{"compound": "disodium molybdate", "space_group": "Fd-3m", "system": "under uniaxial strain of +1% in the [001] direction", "expt.": "unstrained Na2MoO4 (Fd-3m): volume = 13.50 Å³/atom (298 K, diffraction)", "method": "PBEsol", "average volume per atom [Å^3/atom]": 13}
{"compound": "O6SnSr2Zr", "space_group": "I4/m", "system": "ε_biax = +1.5% in the (001) plane", "method": "PBEsol", "elastic strain energy [meV/atom]": 4.964, "mean in-plane stress σ∥ (positive = tensile) [GPa]": 4.091}
{"compound": "chalcopyrite ZnSnP2", "space_group": "I-42d", "system": "-1.5% uniaxial strain along [001]", "method": "PBEsol", "average volume per atom [Å^3/atom]": 22}
{"compound": "LiPb2Zr", "space_group": "P4/nmm", "method": "PET-MAD-S 1.6 (machine-learned potential)", "elastic tensor component C44 [GPa]": 41.15}
{"compound": "Au3Bi2Sb", "space_group": "P3m1", "method": "PET-OMAD-S (machine-learned potential)", "average volume per atom [Å^3/atom]": 26}
{"compound": "Ni3PdSi4", "space_group": "Pm", "method": "PBEsol", "electronic density of states near the Fermi level (within about 0.2 eV) [states/eV per atom]": 0.288}
{"compound": "LiAgCl2", "space_group": "P4/mmm", "method": "vdW-DF", "calculated E_gap [eV]": 1.8}
{"compound": "α-quartz silicon(IV) oxide", "space_group": "P3_121", "system": "(0001) biaxial strain, ε∥ = +2%, ε⊥ = 0", "method": "PBE", "mean NN distance [Å]": 1.626, "shortest O–X distance (X in the first shell) [Å]": 1.626, "longest O–X distance (X = first-shell neighbor) [Å]": 1.628}